compound; space group; system; method; remark; result; measured
iron aluminum silicide Fe2AlSi; P4/mmm, No. 123; under biaxial strain of -3.6% in the (100) plane, other dimensions fixed; HSE06; -; minimum optical phonon frequency ω_min at the Γ point (imaginary modes negative) 238.0 cm⁻¹; -
Hg4SSe2Te; C2/m, No. 12; at the lattice parameters of Sn4SSe2Te; HSE06; -; calculated E_gap 0.00 eV; -
Ca2HfOS3; Immm, No. 71; -; PBEsol; -; ΔEf -2.19 eV/atom; -
yttrium scandium boride YScB4; Immm, No. 71; -; PBEsol; -; "minimum optical phonon frequency ω_min at the Γ point (imaginary modes negative) 199.5 cm⁻¹; electron-phonon mass enhancement parameter λ 0.344; 300 K electron mean free path 10.50 nm"; -
Hg-Cu compound Hg5Cu; P4/mmm, No. 123; -; LDA (VWN); -; electronic density of states near the Fermi level (within about 0.2 eV) 0.335 states/eV per atom; -
V-Al compound VAl; Cmmm, No. 65; -; LDA; -; "electronic density of states near the Fermi level (within about 0.2 eV) 0.664 states/eV per atom; mean magnitude of the group velocity on the Fermi surface 3.631 10⁵ m/s"; -
silver aluminum diselenide; P3m1, No. 156; -1.5% axial strain in the [1-100] direction; HSE06; -; volume per atom 21.3 A^3/atom; unstrained AgAlSe2 (I-42d): volume = 23.83 Å³/atom (diffraction)
V3Co6ZnGa2; Immm; -; PBEsol; -; ΔEf -0.29 eV/atom; -
MoAlB4; P6/mmm; -2.4% uniaxial strain along [1-100]; AM05; -; electronic density of states near the Fermi level (within about 0.2 eV) 0.364 states/eV per atom; -
hafnium niobium gallium nitride HfNb3Ga2N2; P3m1, No. 156; -; SevenNet-0 (machine-learned potential); -; minimum optical phonon frequency ω_min at the Γ point (imaginary modes negative) 47.74 cm⁻¹; -
magnesium monoxide; I4/m, No. 87; -; HSE06; -; volume per atom 14.0 A^3/atom; MgO (Fm-3m): volume = 9.35 Å³/atom (300 K, diffraction)
calcium zirconium hexafluoride; Cmme, No. 67; -; r2SCAN; -; "minimum optical phonon frequency ω_min at the Γ point (imaginary modes negative) -37.16 cm⁻¹; average electronic part of the relative permittivity 2.421; isotropically averaged refractive index n(λ → ∞) 1.556"; -
SnGe3SeTe3; R3m, No. 160; -; PET-OMAD-S (machine-learned potential); without LO-TO splitting; highest phonon wavenumber at q = 0 (without LO–TO splitting) 169 cm⁻¹; -
Sc-Al compound Sc3Al; Pm-3m, No. 221; -; PBEsol; -; electrical resistivity at 300 K 39.9 μΩ-cm; -
Hf3As4; I-43d; -; PBEsol; -; electronic density of states near the Fermi level (within about 0.4 eV) 0.211 states/eV per atom; -
V-W compound VW3; Fm-3m, No. 225; -; PBEsol; -; volume per atom 15.0 A^3/atom; -
iron nickel telluride FeNi2Te4; C2/m, No. 12; (001) in-plane biaxial strain of +2%; r2SCAN; without LO-TO splitting; highest phonon wavenumber at q = 0 (without LO–TO splitting) 201 cm⁻¹; -
Pt2Cu5Ni; I4/mmm; -2% biaxial strain in the (100) plane; PBEsol; -; volume per atom 12.0 A^3/atom; -
Rb3TaSeTe3; R3m, No. 160; -; mBJ; -; electron band mass 1.31 m_e; -
Ir-Ga-Al compound IrGaAl2; Cmcm, No. 63; -; HISS; -; volume per atom 15.0 A^3/atom; -
hafnium dioxide; Pca21, No. 29; +3.6% shear deformation between [100] and [010]; PBEsol; without LO-TO splitting; highest phonon wavenumber at q = 0 (without LO–TO splitting) 730 cm⁻¹; unstrained HfO2 (P21/c): highest zone-centre phonon = 773 cm⁻¹ (Raman scattering)
Cs-Rb-Hg-Bi compound CsRbHg2Bi2; P4mm, No. 99; -; PBEsol; without LO-TO splitting; highest phonon wavenumber at q = 0 (without LO–TO splitting) 87 cm⁻¹; -
MgB2GeO6; R-3, No. 148; -; SevenNet-0 (machine-learned potential); -; ΔEf -2.31 eV/atom; -
boron nitride; F-43m, No. 216; +4.5% shear deformation between [110] and [001]; CHGNet 0.3.0+D3(BJ) (machine-learned potential); -; minimum optical phonon frequency ω_min at the Γ point (imaginary modes negative) 690.2 cm⁻¹; -
Zr-W compound Zr5W; C2/m, No. 12; -; HSE06; -; electronic density of states near the Fermi level (within about 0.2 eV) 0.955 states/eV per atom; -
Ti-Nb-Ru compound TiNbRu; I4mm, No. 107; -; r2SCAN; -; volume per atom 15.8 A^3/atom; -
Sc2Si4O11; P-1; -; r2SCAN+D3(BJ); -; ΔEf -3.16 eV/atom; -
W-Ta-Nb-Mo compound WTaNbMo3; Cmm2, No. 35; -; PBEsol; without LO-TO splitting; highest phonon wavenumber at q = 0 (without LO–TO splitting) 247 cm⁻¹; -
Mg-Cd-Sc-Zr compound MgCdSc8Zr2; I4/mmm, No. 139; -; r2SCAN; -; minimum optical phonon frequency ω_min at the Γ point (imaginary modes negative) 71.98 cm⁻¹; -
TiCu2; Cmcm; -; LDA; doubtful: it includes the strain energy of another functional's geometry; relative total energy (P6/mmm phase taken as zero) 11.39 meV per atom; -
Lu3GeSe2; Immm, No. 71; -; r2SCAN; without LO-TO splitting; highest phonon wavenumber at q = 0 (without LO–TO splitting) 213 cm⁻¹; -
ScHOSe; P21/m, No. 11; at the lattice parameters of YHOSe; PBEsol; -; static dielectric constant ε0 26.0; -